Calculated properties

r²SCAN predicts that ZrAuGe2 (P4/nmm, no. 129) has an atomic volume of 18 Å^3/atom. r²SCAN gives Sr2PdIn8 (P4/mmm, no. 123) an interband ε2 at 3 eV of 6.5 and an interband ε2 at 5 eV of 4.1. r2SCAN+U predicts that TiNb3(PO4)6 (P1) has a 24 component of the elastic stiffness tensor in Voigt notation of -12.6 GPa, a 25 component of the elastic stiffness tensor in Voigt notation of 0.8 GPa, a 26 component of the elastic stiffness tensor in Voigt notation of -0.2 GPa, a 34 component of the elastic stiffness tensor in Voigt notation of 0.6 GPa, a 35 component of the elastic stiffness tensor in Voigt notation of 1.9 GPa and a 36 component of the elastic stiffness tensor in Voigt notation of -0.5 GPa. r2SCAN + spin-orbit coupling gives FrVCl3 (P6_3/mmc, no. 194) a MCA constant of -0.062 MJ/m³ and a magnetocrystalline anisotropy energy of -0.054 meV per magnetic atom. r²SCAN predicts that Ba3Pd2Pt7 (R-3m) (remark: metallic, and in good metals electrons carry most of the heat) has a B/G of 2.60, a longitudinal sound velocity vL of 3.78 km s⁻¹, a transverse speed of sound of 1.90 km s⁻¹, a Debye-averaged speed of sound of 2.13 km s⁻¹, a TD of 233 K and a minimum lattice thermal conductivity of 0.57 W/(m K). r²SCAN predicts that Sc3AsSe2 (Immm, no. 71) (remark: metallic, and in good metals electrons carry most of the heat) has a B/G of 1.64, a longitudinal sound velocity vL of 5.63 km s⁻¹, a transverse speed of sound of 3.26 km s⁻¹, a Debye-averaged speed of sound of 3.62 km s⁻¹, a TD of 394 K and a minimum lattice thermal conductivity of 0.90 W/(m K). r2SCAN+rVV10 gives Dy6FeSb2 (P-62m, no. 189) an atomic volume of 27 Å^3/atom. When Dy6FeSb2 (P-62m) is measured, the volume is 26.45 Å³/atom (diffraction). r2SCAN+rVV10 predicts that K6AlTe4Cl (P6_3mc, no. 186) has an Al–Te nearest-neighbor distance of 2.63 Å, a K–Cl nearest-neighbor distance of 3.09 Å and a K–Te nearest-neighbor distance of 3.48 Å. r²SCAN predicts that FrTcF8 (P4/nmm, no. 129) has an average Bader charge of Fr of 1.00 e, an average Bader charge of Tc of 3.12 e and an average Bader charge of F of -0.51 e. r²SCAN predicts that Mg2Rh5SiP2 (P4/mbm, no. 127) has an average Bader charge of Mg of 1.66 e, an average Bader charge of Rh of -0.59 e, an average Bader charge of Si of 0.35 e and an average Bader charge of P of -0.35 e. r2SCAN+U+rVV10 gives TlMoHCl6 (P1, no. 1) a 6s orbital population per Tl atom (occupied states) of 2.0, a centroid of the occupied Tl 6s PDOS (E_VBM = 0) of -3.13 eV, a 6p orbital population per Tl atom (occupied states) of 0.7, a 4d orbital population per Mo atom (occupied states) of 4.4, a 1s orbital population per H atom (occupied states) of 0.5 and a centroid of the occupied H 1s PDOS (E_VBM = 0) of -6.41 eV. r²SCAN predicts that Rb2H7P3O9 (P-1, no. 2) has a rate of change of the band gap with pressure of 206 meV/GPa, a calculated slope of Eg versus the natural logarithm of volume of -2.82 eV, a calculated hydrostatic deformation potential of the lowest direct gap (dE/d ln V) of -2.71 eV and a bulk modulus of elasticity of 13.7 GPa. r2SCAN+rVV10 gives K2CuSbCl6 (P1, no. 1) an enthalpy of formation of -1.5 eV atom⁻¹. r²SCAN predicts that Chevrel-phase ErMo6Se8 has an Er 5d PDOS at EF (states/eV/Er atom) of 0.19, a Mo 4d PDOS at EF (states/eV/Mo atom) of 0.81 and a Se 4p PDOS at EF (states/eV/Se atom) of 0.26. r²SCAN predicts that Ra2BiTaO6 (R-3) has a valence-band separation Ev1 − Ev2 of 1.50 eV. r²SCAN predicts that Li2Ba3PaO6 (P-3m1) has a visible light transmittance of a 10 nm film of 96 %, a width of the photon-energy range with hyperbolic dispersion of 0.74 eV and a mean imaginary part of the interband dielectric function from 800 to 2500 nm of 0.37. r2SCAN+rVV10 predicts that La4SnSbSe2 (P2/m, no. 10) has a La 5d PDOS at EF (states/eV/La atom) of 0.43, a La 4f PDOS at EF (states/eV/La atom) of 0.073, a Sn 5s PDOS at EF (states/eV/Sn atom) of 0.001, a Sn 5p PDOS at EF (states/eV/Sn atom) of 0.17, a Sb 5s PDOS at EF (states/eV/Sb atom) of 0.001 and a Sb 5p PDOS at EF (states/eV/Sb atom) of 0.074. r2SCAN+U gives RbTlPuF6 (P-31c) a main component Vzz of the EFG tensor at F of 3.92 ×10²¹ V/m² and an electric field gradient asymmetry η at the fluorine nucleus of 0.21. r²SCAN predicts that GdCrON (Pca2_1, no. 29) has an E above hull of 364 meV/atom, a cohesive energy of the solid of 5.56 eV atom⁻¹ and a density ρ of 7.40 g cm⁻³. r²SCAN gives TiTa2Ru3 (P4/mmm, no. 123) a bandgap calculated with spin–orbit coupling (SOC) of 0.00 eV. r2SCAN+rVV10 shifted to the HSE06 gap gives RbK2In3Br6 (C2/m, no. 12) a long-wavelength index of refraction of 1.94, an ion-clamped dielectric constant of 3.76, a refractive index at 589 nm of 2.02, a birefringence in the long-wavelength limit of 0.005, a Δn at 589 nm of 0.008 and an Abbe number of 15. r²SCAN gives HfPt8 (I4/mmm, no. 139) a volume-normalised absorption cross-section of a small spherical particle in water over 400–700 nm of 14 μm²/μm³ and a volume-normalised absorption cross-section of a small spherical particle in water over 700–1350 nm of 3.7 μm²/μm³. r²SCAN predicts that La3Mg4Pd4 (Immm, no. 71) has a La 5d PDOS at EF (states/eV/La atom) of 1.04, a La 4f PDOS at EF (states/eV/La atom) of 0.10 and a Pd 4d PDOS at EF (states/eV/Pd atom) of 0.11. r²SCAN gives Zr2TiPtN (P4/mmm, no. 123) an unscreened plasma frequency of 3.84 eV, an rms band velocity at the Fermi level of 3.88 ×10⁵ m/s, a resistivity–mean free path product (ρλ) of 14.5 ×10⁻¹⁶ Ω m², a minimum plasma frequency of 3.75 eV, a plasma frequency along the direction where it is highest of 4.01 eV and a ρ0λ along the best axis of 13.4 ×10⁻¹⁶ Ω m².